{"compound": "tetragonal Mg5Ni", "space_group": "P4/mmm", "method": "GGA-PBEsol", "remark": "without LO-TO splitting", "highest optical phonon frequency at Γ [cm-1]": 287}
{"compound": "rhombohedral InAl4As4Sb", "space_group": "R3m", "method": "GGA-PBEsol", "transverse acoustic velocity v_T in polycrystalline form [km s⁻¹]": 2.815, "Debye temperature derived from elastic moduli [K]": 318.9}
{"compound": "matlockite-type barium hydride chloride", "method": "PET-MAD-S 1.6 (machine-learned potential)", "cell volume per atom [Å^3/atom]": 23.2, "observed": "volume = 23.29 Å³/atom (diffraction)"}
{"compound": "Cs3P", "space_group": "P6/mmm", "method": "r2SCAN meta-GGA", "cell volume per atom [Å^3/atom]": 64.7}
{"compound": "hexagonal LaAgCuIn3", "space_group": "P-6m2", "method": "DFT-LDA", "electronic DOS in a window of about ±0.2 eV centered on the Fermi energy [states/eV per atom]": 0.365}
{"compound": "Cd2Ge2AsP3", "space_group": "C2", "system": "-1% uniaxial strain along [100]", "method": "HSE06 hybrid DFT", "a-axis length [Å]": 12.25, "b-axis length [Å]": 5.822, "unit-cell edge length c [Å]": 5.844, "volumetric mass density [g cm⁻³]": 4.840, "⟨d_NN⟩ [Å]": 2.402, "shortest As nearest-neighbour distance [Å]": 2.427}
{"compound": "tetragonal RbKLi2Se2", "space_group": "P4mm", "method": "DFT-LDA", "cell volume per atom [Å^3/atom]": 23.5}
{"compound": "orthorhombic Ta5Ru", "space_group": "Cmmm", "method": "GGA-PBEsol", "cell volume per atom [Å^3/atom]": 16.8}
{"compound": "trigonal RbPbIrH6", "space_group": "P3m1", "method": "GGA-PBEsol", "incompressibility [GPa]": 19}
{"compound": "orthorhombic Cs2AuP", "space_group": "Cmcm", "method": "GGA-PBEsol", "remark": "doubtful", "direction-averaged optical dielectric constant": 7.590, "long-wavelength index of refraction (isotropic average)": 2.755}
{"compound": "monoclinic ordered Ta5Si0.5Ge0.5", "space_group": "C2/m", "method": "PET-OMat-S (machine-learned potential)", "isotropic shear modulus μ (Hill approximation) [GPa]": 49.16, "aggregate Young's modulus Y (VRH) [GPa]": 135.4, "maximum phonon frequency at Γ (simulation cell) [cm-1]": 289.6, "Poisson's ratio (Hill)": 0.377, "longitudinal wave velocity of the polycrystalline aggregate [km s⁻¹]": 4.075, "transverse acoustic velocity v_T in polycrystalline form [km s⁻¹]": 1.809}
{"compound": "orthorhombic MgRuIrSn", "space_group": "Imm2", "method": "HISS", "electronic DOS in a window of about ±0.4 eV centered on the Fermi energy [states/eV per atom]": 0.224}